DFT results

PBE run on rhombohedral FePt in R-3m, no. 166, ferromagnetic (10-11) planes stacked antiferromagnetically finished: net spin moment = 0.00 Bohr magnetons per atom; vs experiment: FePt (P4/mmm): saturation moment per atom = 1.7 μB (magnetization)